Task: estimate the DFT (PBEsol) result for GaAuS2 (#166).
Answer: computed band-gap energy 0.55 eV

Task: estimate the HSE06 hybrid DFT result for Sc2YN3 (#123) ((100) biaxial strain, ε = -1.5%) (remark: doubtful: the step to a band edge, which was taken from another method's bands, may not hold here).
Answer: computed band-gap energy 0.72 eV

Task: estimate the rSCAN result for MnO2 (Pa-3) (spins alternating (001) planes).
Answer: computed band-gap energy 0.91 eV
As measured, MnO2 (P42/mnm) has a band gap of 0.26 eV (powder).

Q: What does DFT (PBEsol) give for ordered Ni3Ge0.5Si0.5 (#123) ((001) biaxial strain, ε = -1.2%)?
A: The computed band-gap energy is 0.00 eV.